DFT results

## CuSr2 (I4/mcm)
r2SCAN+D4+SOC results
density of states within about 0.2 eV of the Fermi energy: 0.785 states/eV per atom

## Zr3IrNi2Zn3 (P-62m)
SevenNet-l3i5 (machine-learned potential) results
GH: 16.86 GPa
Young's modulus (Voigt–Reuss–Hill average): 48.48 GPa
elastic stiffness coefficient c11: 173.5 GPa
elastic stiffness coefficient c12: 149.0 GPa
elastic stiffness coefficient c13: 139.3 GPa
elastic stiffness coefficient c33: 126.9 GPa

## AlGaBaTe4 (100) (P4/nbm), film thickness 16.8 Å
r2SCAN+D4 results
remark: doubtful: it includes the strain energy of another functional's geometry
γ_surf: 0.30 J/m2

## ZnRu2La6 (C2/m)
GGA-PBEsol results
Debye temperature from elastic constants: 164.7 K

## ZnNaK2F6 (110) (Fm-3m), film thickness 5.9 Å
r²SCAN results
work function: 7.64 eV

## CdI2-type SiS2 (P-3m1), point defect Pb_Si, site fraction 1/9
HSE06 results
remark: doubtful: it includes the strain energy of another functional's geometry
energy of substitution: 3.05 eV

## MoZnN2 (11-20) (P63mc), film thickness 5.8 Å
GGA-PBEsol results
γ_surf: 2.69 J/m2

## ZB InAs, point defect Mn_In, 25% Mn doping
r²SCAN results
unit cell dimension a: 6.013 Å
⟨dNN⟩ (dopant site, 4-fold coordination): 2.502 Å
change in average atomic volume: -4.634 %

## AuAgK2S2 (100) (C2/m), film thickness 12.1 Å
r²SCAN results
electron affinity (EA): 1.95 eV

## HfTiCr4 (F-43m), neutral Hf-on-Ti antisite, 24-atom cell
WC results
density of states within about 0.4 eV of the Fermi energy: 0.713 states/eV per atom

## ScSi2NbO8 (I-4), neutral Nb vacancy, 48-atom cell
AM05 results
total magnetization of the cell: 5 Bohr magnetons
highest spin magnetic moment among all atomic sites: 0.864 Bohr magnetons

## FeNi3 (R-3m)
r²SCAN results
cell volume per atom: 10.9 Å³ per atom
measured: FeNi3 (Pm-3m): volume = 11.14 Å³/atom (diffraction)

## BaPt4Ge12 (Im-3), Ag substituting for Pt, 1 in 8
r2SCAN+D3(BJ)+SOC results
energy of substitution: 1.88 eV

## NbMo2VS8 (Cm), point defect v_S⁰ (site 8 of 8), 24-atom simulation cell
TASK results
density of states within about 0.4 eV of the Fermi energy: 0.364 states/eV per atom

## β-GaS (P63/mmc), Ge substituting for Ga, 1 in 16
PBEsol+D3(BJ) results
remark: doubtful: it includes the strain energy of another functional's geometry
energy of substitution: 1.78 eV

## MoWSSe3 (Pmc21), freestanding sheet, 1-layer-thick film
rVV10 results
cleaving energy: 0.46 J/m2